Computed values

| formula | space group | case | method | remark | result | measured |
|---|---|---|---|---|---|---|
| Zn₃S₂Se | Cm | Znᵢ[0], in-plane biaxial strain of +1.2%, (112̄0) orientation (pseudocubic {110}), 24-atom simulation cell | HSE06 | - | calculated maximum gap around the Fermi energy 1.007 eV; calculated HOMO-LUMO gap 0.610 eV | - |
| Bi₄Sb₂Te₉ | - | freestanding sheet | HSE06@PBE | - | calculated maximum gap around the Fermi energy 1.212 eV; calculated HOMO-LUMO gap 1.212 eV | - |
| Cu2In2S3Se | C2 | - | PBEsol0 | - | calculated maximum gap around the Fermi energy 1.747 eV; calculated HOMO-LUMO gap 1.747 eV | CuInSe0.5S1.5 (alloy, I-42d): band gap = 1.33 eV (film, 295 K, optical transmission) |
| ScYSi₂O₇ | C2 | - | LDA | - | calculated maximum gap around the Fermi energy 4.629 eV; calculated HOMO-LUMO gap 4.629 eV | - |
| GeSiO₄ | P2₁/c | Ge_Si[0], supercell size: 36 atoms | HSE06 | - | calculated maximum gap around the Fermi energy 4.554 eV; calculated HOMO-LUMO gap 4.554 eV | - |
| MgZn3O4 | Pm | N substituting for O (site 4 of 4), 25% N | PBE0 | doubtful | calculated maximum gap around the Fermi energy 1.578 eV; M_tot per cell 0.167 μ_B; largest local magnetic moment (spin contribution) 0.076 μ_B | MgZn3O4 (alloy, P63mc): band gap = 3.83 eV (film, optical absorption) |
| Cd2Zn2S3Se | P3m1 | - | HSE06 | - | calculated maximum gap around the Fermi energy 1.893 eV; calculated HOMO-LUMO gap 1.893 eV | - |
| Ti₂SnO₆ | C2 | - | HSEsol | - | calculated maximum gap around the Fermi energy 5.305 eV; calculated HOMO-LUMO gap 5.305 eV | - |
| wulfenite (MoPbO₄) | I4₁/a | V_Pb[0], supercell size: 24 atoms | r2SCAN | - | calculated maximum gap around the Fermi energy 1.887 eV; calculated HOMO-LUMO gap 0.793 eV | - |
| In3AlN4 | Cm | - | PBE0 | - | calculated maximum gap around the Fermi energy 2.135 eV; calculated HOMO-LUMO gap 2.135 eV | - |
| LiF | Fm3̄m | - | PBEsol | - | calculated maximum gap around the Fermi energy 8.599 eV; calculated HOMO-LUMO gap 8.599 eV | band gap = 14.2 eV (single crystal, direct) |
| Zn₂MgO₃ | Cm | V_Mg[0] (site 1 of 2), supercell size: 36 atoms | r2SCAN | - | calculated maximum gap around the Fermi energy 1.996 eV; calculated HOMO-LUMO gap 0.000 eV | Zn2MgO3 (alloy, P63mc): band gap = 3.99 eV (film, optical transmission) |
| Al₂CS | R3m | - | HSE06 | doubtful: the step to a band edge, which was taken from another method's bands, may not hold here | calculated maximum gap around the Fermi energy 1.744 eV; calculated HOMO-LUMO gap 1.744 eV | - |
| AlPO4 | I-4 | Sn substituting for Al, 1 in 5 | HSE06@PBE | doubtful | calculated maximum gap around the Fermi energy 3.355 eV | undoped AlPO4 (phase not stated): optical gap = 8.1 eV |
| Al₆Sc₉CN₁₄ | C2/m | - | r²SCANh | - | calculated maximum gap around the Fermi energy 0.555 eV; calculated HOMO-LUMO gap 0.000 eV | - |
| AuAgO | Cmme | V_O[0], supercell size: 24 atoms | PBE | - | calculated maximum gap around the Fermi energy 0.932 eV; calculated HOMO-LUMO gap 0.932 eV | - |